First-principles data

RbNi4As3 (P4/mmm, #123); r2SCAN+rVV10; volume: 18 Å³/atom
strontium nitride chloride (Sr2NCl) (R-3m, #166); optB86b-vdW; volume: 23 Å³/atom; vs experiment: volume = 22.81 Å³/atom (diffraction)
beta-tellurium trioxide; rev-vdW-DF2; volume: 12 Å³/atom; vs experiment: volume = 11.35 Å³/atom (diffraction)
lithium titanyl arsenate (LiTiO(AsO4)) (Pnma, #62); HSE06; volume: 12 Å³/atom
magnesium selenite (MgSeO3) (Pnma, #62); HSE06+D3; volume: 11 Å³/atom
monazite-type strontium chromate; r2SCAN; volume: 14 Å³/atom; vs experiment: volume = 14.26 Å³/atom (diffraction)
TiV2C3 (C2/m, #12); r2SCAN; volume: 9 Å³/atom
BaSn2S5 (Pccn); r2SCAN; volume: 26 Å³/atom; vs experiment: volume = 25.21 Å³/atom (293 K, diffraction)
Zn4Ta2O9 (P-3c1, #165); r2SCAN; volume: 11 Å³/atom
Hf6N (P-31m, #162); r2SCAN; volume: 20 Å³/atom
MnScO3 (P21/c, #14); r2SCAN; volume: 10 Å³/atom
BaGa (R-3m); optB86b-vdW; volume: 38 Å³/atom
Zr2GeTe (R3m, #160); r2SCAN; volume: 23 Å³/atom
Mg2InSbO6 (R3, #146); HSE06; volume: 11 Å³/atom
Y3RuGe2 (Pnma, #62); r2SCAN; volume: 23 Å³/atom
Sc2MoO6 (P321, #150); r2SCAN+U; volume: 12 Å³/atom